Task: estimate the HSE03 result for Ti substituting for Sb (Ti(Sb)) (6-fold site) in a sheet of Bi2Sb2S3Te3 (1 of 4 replaced) (remark: doubtful).
Answer: electron affinity 4.78 eV

Q: What does r2SCAN+rVV10 give for a sheet of GeSnSTe (Amm2) (1 layer) (remark: doubtful)?
A: The ionization potential is 4.39 eV.

Q: What does GGA-PBE give for Ga3PAsSb(11-20) (No. 156) (t_film = 6.1 Å)?
A: The electron affinity is 4.75 eV.

Task: estimate the revPBE result for a neutral F monovacancy (V(F)) (next to 1 Mn and 2 Ni) in manganese nickel fluoride MnNiF4 (No. 65) (24-site supercell).
Answer: net spin moment of the cell 13 μB and largest spin moment on one atom 4.585 μB

Q: What does r2SCAN+D3(BJ) give for N substituting for S (N(S)) (site 2 of 2) in molybdenum sulfide selenide (No. 164) (1 of 12 replaced)?
A: The lattice constant a is 3.225 Å, the lattice constant c is 25.26 Å, the mean distance from the doped site to its 3 nearest neighbours is 2.014 Å and the change in volume per atom is -0.982 %.

Task: estimate the r²SCAN result for vanadium substituting for Mo (site 2 of 3) in a sheet of tantalum molybdenum selenide TaMo3Se8 (1 of 9 replaced).
Answer: lattice constant a 3.367 Å, lattice constant b 11.67 Å, height between the outermost atoms 3.351 Å, mean distance from the doped site to its 6 nearest neighbours 2.484 Å and change in area per atom 0.007 %

In experiments on bulk SnS2 (P-3m1), the smallest direct gap is 2.88 eV (optical measurement).
Task: estimate the r2SCAN+D3(BJ) result for a two-dimensional crystal of 1T-tin disulfide (3-layer).
Answer: computed smallest direct gap 2.136 eV

Task: estimate the PET-MAD-S 1.6 (machine-learned potential) result for the (11-20) face of barium strontium fluoride BaSrF4 (No. 166) (t_film = 8.6 Å).
Answer: surface energy 0.53 J/m²

Q: What does GGA-PBEsol give for the (11-20) surface of Ga3Al2As4Sb (R3m) (6.1 Å film)?
A: The mean distance to the nearest neighbour is 2.471 Å, the distance between the film's outermost nuclei is 4.989 Å and the shortest distance between two atoms is 2.430 Å.

Q: What does GGA-PBEsol give for tetragonal diiron boride(101) (t_film = 6.4 Å)?
A: The surface energy is 3.14 J/m².

Task: estimate the GGA-PBEsol result for the (010) surface of PdNiGeSi (Pmn21) (10.9 Å film).
Answer: work function 4.65 eV

Task: estimate the GGA-PBEsol result for the (10-10) face of Mg-Cd-Pb compound Mg10CdPb (No. 189) (t_film = 4.8 Å) (remark: doubtful).
Answer: density of states within about 0.2 eV of the Fermi level 0.703 states/eV per atom